Computed values

PBEsol run on MgPb3S4 in C2/m (remark: without LO-TO splitting) finished: highest optical phonon frequency at Γ = 252 1/cm
PBEsol run on Cs2PbCl2At2 in I4/mmm, +1% uniaxial strain along [110] (remark: without LO-TO splitting) finished: highest optical phonon frequency at Γ = 129 1/cm
r2SCAN run on BaRh2GaAs in I4mm (remark: without LO-TO splitting) finished: highest optical phonon frequency at Γ = 260 1/cm
r2SCAN run on trigonal silver dicyanamide (AgC2N3), under uniaxial strain of +3% in the [1-100] direction, other dimensions fixed (remark: without LO-TO splitting) finished: highest optical phonon frequency at Γ = 2388 1/cm
PBEsol run on ordered Cs0.5Rb0.5CdBi in #99, keeping the CsRbMg2Bi2 lattice (remark: without LO-TO splitting) finished: highest optical phonon frequency at Γ = 123 1/cm
MACE-MPA-0+D3(BJ) (machine-learned potential) run on GaAlB2P4 in Amm2 (remark: without LO-TO splitting) finished: highest optical phonon frequency at Γ = 492 1/cm
PBEsol run on barium zinc oxysulfide (BaZnOS) in #186 (remark: without LO-TO splitting) finished: highest optical phonon frequency at Γ = 594 1/cm
AM05 run on dimolybdenum nitride (Mo2N) in #166 (remark: without LO-TO splitting) finished: highest optical phonon frequency at Γ = 641 1/cm
HISS run on NaCaYF6 in #143 (remark: without LO-TO splitting) finished: highest optical phonon frequency at Γ = 437 1/cm
r2SCAN run on D022 Pd3In, +2% biaxial strain in (110), no Poisson relaxation (remark: without LO-TO splitting) finished: highest optical phonon frequency at Γ = 178 1/cm
r2SCAN run on ordered Mg0.25Cd0.75S0.5Se0.5 in #160, biaxially strained by -1% in the (0001) plane (remark: without LO-TO splitting) finished: highest optical phonon frequency at Γ = 312 1/cm
PBEsol run on Ba4O3 in #215, biaxially strained by +1.2% in the (111) plane (remark: without LO-TO splitting) finished: highest optical phonon frequency at Γ = 328 1/cm
HSEsol run on TiAu4Al in #65 (remark: without LO-TO splitting) finished: highest optical phonon frequency at Γ = 249 1/cm
HSE06 run on SnPbS2 in R-3m (remark: without LO-TO splitting) finished: highest optical phonon frequency at Γ = 232 1/cm
AM05 run on B8 aluminium arsenide, +1% [0001] uniaxial strain (remark: without LO-TO splitting) finished: highest optical phonon frequency at Γ = 378 1/cm [lab value: unstrained AlAs (zinc blende, F-43m): highest zone-centre phonon 363 cm⁻¹ (Raman)]
PBEsol run on RbNaI2O6 in Pm (remark: without LO-TO splitting) finished: highest optical phonon frequency at Γ = 768 1/cm
EAM (force field) run on L12 AuAg3 in Pm-3m (remark: without LO-TO splitting) finished: highest optical phonon frequency at Γ = 172 1/cm
r2SCAN+rVV10 run on ordered In0.5Ga0.5Te in #156 (remark: without LO-TO splitting) finished: highest optical phonon frequency at Γ = 248 1/cm
PBEsol run on Y6NbS12 in #148 (remark: without LO-TO splitting) finished: highest optical phonon frequency at Γ = 394 1/cm
rVV10 run on TiSn3S6Te2 in P3m1, -1.5% uniaxial strain along [11-20] (remark: without LO-TO splitting) finished: highest optical phonon frequency at Γ = 326 1/cm
r2SCAN run on Co2AlGe2 in P-3m1 (remark: without LO-TO splitting) finished: highest optical phonon frequency at Γ = 360 1/cm
r2SCAN run on CaSn2Sb in P4/mmm (remark: without LO-TO splitting) finished: highest optical phonon frequency at Γ = 176 1/cm
PBEsol run on cubic TiS2 in Fd-3m, -2.25% biaxial strain in the (110) plane (remark: without LO-TO splitting) finished: highest optical phonon frequency at Γ = 391 1/cm
PET-OMat-S (machine-learned potential) run on NbTiCN in #187 (remark: without LO-TO splitting) finished: highest optical phonon frequency at Γ = 608 1/cm